Formula & Symmetry & System & Functional & Remark & Result & measured \\
\hline
BaBrI & - & 2D sheet & PBEsol & doubtful & electron affinity χ 2.72 eV & - \\
trigonal GaAlP$_2$ & P3m1 & 6 GPa & r2SCAN & - & frequency of the lowest Γ-point optical mode (negative values denote imaginary frequencies) 70.41 cm⁻¹ & - \\
C40 tungsten disilicide & - & ε$_{biax}$ = +1.5% in the (10$\bar{1}$0) plane & PET-OMAD-S (machine-learned potential) & - & volume per atom 13.6 Å3/atom & unstrained WSi2 (I4/mmm): volume = 13.48 Å³/atom (diffraction) \\
monoclinic MnFeCoNi & P2/m & ε$_{biax}$ = -2.25% in the (001) plane & MEAM (force field) & - & elastic strain energy 13.24 meV/atom; average in-plane normal stress (+ tensile, − compressive) -8.674 GPa & - \\
rhombohedral RuIrSi$_4$ & R$\bar{3}$m & - & PBE & doubtful: it includes the strain energy of another functional's geometry & ΔE$_f$ -0.37 eV atom⁻¹ & - \\
orthorhombic ZnSnPSb & Pmm2 & - & PBE & - & lattice parameter along the a axis 4.263 Å; b-axis lattice constant 4.277 Å; lattice constant c 6.045 Å; ρ 5.074 g/cm^3; mean nearest-neighbor separation 2.531 Å & - \\
hexagonal Ta$_6$TiSiC$_4$ & P$\bar{6}$m2 & - & MACE-MPA-0 (machine-learned potential) & - & frequency of the lowest Γ-point optical mode (negative values denote imaginary frequencies) 41.06 cm⁻¹ & - \\
monoclinic In$_2$TeSe & Cm & -1.6% axial strain in the [100] direction & PBE+D3(BJ) & - & volume per atom 32.1 Å3/atom & - \\